DFT results

[PET-OMat-S (machine-learned potential)] Sc6Mg2O in Fm-3m, cubic, -1.5% biaxial strain in the (110) plane: energy difference ΔE with respect to the unstrained lattice = 3.890 meV per atom, avg. in-plane stress (+ = tension) = -1.981 GPa
[vdW-DF-cx] PtPdY3La2 in P-1, triclinic: DOS near E_F (about ±0.4 eV) = 1.192 states/eV per atom
[r²SCAN] MgC12, freestanding sheet: work function = 3.37 eV
[r²SCAN+rVV10] VHfO4 in I-4m2, tetragonal, on the lattice of HfSnO4: magnetic moment per atom = 0.17 μB per atom
[LDA] BiSeBr (bismuth selenide bromide) in P6_3mc, hexagonal: mean atomic volume = 29.5 Å³ per atom
[PET-OMAD-S (machine-learned potential)] Ag3LiSc4 in P4/mmm, tetragonal: bulk modulus B = 66 GPa
[CHGNet 0.3.0 (machine-learned potential)] Fe2Ba2OSe2Br2 in I4/mmm, tetragonal (remark: doubtful: the cell is unstable against strain in DFT): single-crystal elastic constant C44 = 17.39 GPa, VRH Poisson's ratio = 0.379
[SCAN] Li2BaCrO4 in I-42m: hole eff. mass (directional harmonic avg.) = 2.293 m_0, max. atomic spin moment m_s = 1.792 μB
[rMS-RPBEl] Zn3Pb4Te7 in R3m, rhombohedral: DOS near E_F (about ±0.4 eV) = 0.186 states/eV per atom
[HSE06] SnSb (tin antimonide) in Pmna, orthorhombic: DOS near E_F (about ±0.4 eV) = 0.419 states/eV per atom
[DD-r²SCANH] C10H4N2S2 in P-1, triclinic, -0.5% biaxial strain in the (010) plane: computed bandgap = 3.67 eV
[r²SCAN] Hg8S6TeSe in Pm, monoclinic: cell parameter a = 6.998 Å, unit cell dimension b = 8.537 Å, lattice parameter c = 7.411 Å, crystallographic density D_x = 7.514 g/cm3, mean nearest-neighbour distance = 2.592 Å, angle β between the conventional lattice vectors a and c = 90.08 °
[PET-OMat-S (machine-learned potential)] GaY4Mg3 in P4/mmm, tetragonal, +1.5% biaxial strain in the (001) plane: energy difference ΔE with respect to the unstrained lattice = 1.795 meV per atom, avg. in-plane stress (+ = tension) = 0.740 GPa
[HSE06+D3(BJ)] MoW3Te8 in Cm (remark: doubtful: it includes the strain energy of another functional's geometry): energy per atom referenced to the Pm atomic arrangement = -0.146 meV per atom
[rev-vdW-DF2] Cd2PdY3 in P-3m1, trigonal (remark: doubtful: it includes the strain energy of another functional's geometry): formation energy per atom = -0.53 eV atom⁻¹
[r²SCAN+rVV10] C9H5N in P-1, triclinic, +1.5% biaxial strain in the (001) plane: mean atomic volume = 10.9 Å³ per atom [experiment: unstrained C9H5N (P-1): volume = 11.28 Å³/atom (120 K, diffraction)]
[GGA-PBEsol] CaK2H4 in I4/mmm, tetragonal: single-crystal elastic constant C33 = 42.02 GPa, single-crystal elastic constant C44 = 12.96 GPa, VRH Poisson's ratio = 0.214, longitudinal sound velocity v_l (polycrystalline) = 5.154 km/s, aggregate shear-wave velocity V_S = 3.110 km/s, Debye temperature Θ_D from the average sound velocity = 383.2 K
[r²SCAN+rVV10] Pb4MgSe2Te3 in I4mm: electron effective mass m* = 0.25 m_0
[r²SCAN] Fe8Ti3Mg in R3m, rhombohedral (remark: doubtful): mean atomic volume = 13.4 Å³ per atom
[r²SCAN-L] HgSn5Se6 in C2/m, monoclinic: computed bandgap = 0.00 eV
[PBEsol+SOC] BaMn2F6 in P-31m, spins parallel: max. atomic spin moment m_s = 4.548 μB, largest magnitude of the atomic orbital moment μ_L = 0.000 μB
[DD-RSH-CAM] S in C2/c, +4.5% shear strain between [010] and [001]: computed lowest direct bandgap = 3.526 eV
[vdW-DF-cx] Ge4Sb2S7 in R-3m, rhombohedral, -3% uniaxial strain along [1-100], other dimensions held: computed lowest direct bandgap = 0.262 eV
[GGA-PBEsol] SnTi2Pb3O9 in Cm, monoclinic: mean atomic volume = 12.8 Å³ per atom